DFT results

We ran DFT-PBE on TiSiO4 [C2] (-1% biaxial strain in the (001) plane) (remark: doubtful) and found that its directionally averaged hole effective mass (harmonic mean) is 1.922 m_e.
When orthorhombic Nb5TaN6 [Pmm2] (uniaxial strain ∥ [100]: +1%) is calculated with MACE-MPA-0 (machine-learned potential), the energy relative to the unstrained structure is 1.716 meV/atom and the stress along the uniaxial loading direction (positive for tension) is 5.031 GPa.
When hexagonal Al5CuAg4 [P-6m2] (under 4.5 GPa pressure) is calculated with DFT (r2SCAN), the electronic density of states near the Fermi level (within about 0.2 eV) is 0.223 states/eV per atom.
When an isolated sheet of Bi2CrS2Te2 (isotropic in-plane strain of +1.5%) is calculated with DFT-PBE, the net magnetization is 0.57 μB/atom.
We ran LAK on rhombohedral Al3In2As5 [R3m] (+1% isotropic strain within the (0001) plane) and found that its average electron effective mass is 0.09 m_e.
We ran HSE06+D3(BJ) on NaBiS2 [R-3m] and found that its theoretical E_gap is 2.14 eV. Experiment gives NaBiS2 (alloy, Fm-3m) a band gap of 1.4 eV (nanostructure, optical absorption).
When orthorhombic Cu3Co [Pmm2] is calculated with rSCAN (remark: doubtful), the mean Fermi velocity ⟨vF⟩ is 4.526 10⁵ m/s.
When tetragonal TiHfSr2O6 [P4mm] is calculated with SevenNet-0 (machine-learned potential), the frequency of the lowest Γ-point optical mode (negative values denote imaginary frequencies) is -199.8 cm-1.
When trigonal Pb9Sn4Si3 [P3m1] is calculated with DFT-PBEsol, the atomic volume is 35.0 Å3/atom.
When wurtzite ZnO (strained +3.6% in shear between [0001] and [11-20]) is calculated with DFT-PBE, the theoretical minimum direct band gap is 0.696 eV. As measured, unstrained ZnO (adamantine, P63mc) has a band gap of 3.3 eV (300 K).
When trigonal SnAl2ZnO6 [P-3m1] is calculated with SevenNet-l3i5+D3(BJ) (machine-learned potential), the elastic stiffness c44 is 47.84 GPa and the ν_VRH is 0.276.
We ran GFN1-xTB (tight binding) on In5P3As2 [Cm] (+1.2% uniaxial strain along [010]) and found that its energy relative to the unstrained structure is 0.713 meV/atom and its stress along the uniaxial loading direction (positive for tension) is 0.703 GPa.
We ran DFT-PBEsol on tetragonal SnO2 [P42/nmc] (remark: doubtful: the cell is unstable against strain in DFT) and found that its elastic stiffness c11 is 274.1 GPa, its elastic stiffness c12 is 249.6 GPa, its elastic stiffness c13 is 75.94 GPa, its elastic stiffness c33 is 211.4 GPa and its elastic stiffness c44 is -16.21 GPa.
We ran Stillinger-Weber (force field) on trigonal Zn3HgTe4 [P3m1] (+3% isotropic strain within the (11-20) plane) and found that its energy relative to the unstrained structure is 12.27 meV/atom and its half-trace of the in-plane stress tensor (compression negative) is 2.150 GPa.
We ran DFT-PBE on orthorhombic Bi2InAg [Immm] (-2% isotropic strain within the (001) plane) (remark: doubtful) and found that its energy relative to the unstrained structure is 4.108 meV/atom.
We ran rev-vdW-DF2 on rhombohedral AlInN2 [R3m] and found that its theoretical minimum direct band gap is 0.723 eV. Experimentally, Al0.5In0.5N (alloy, wurtzite, P63mc) has an optical gap of 2.56 eV (film, sputtered on sapphire, degenerate n-type 10^20-10^21 cm-3, Burstein-Moss shifted).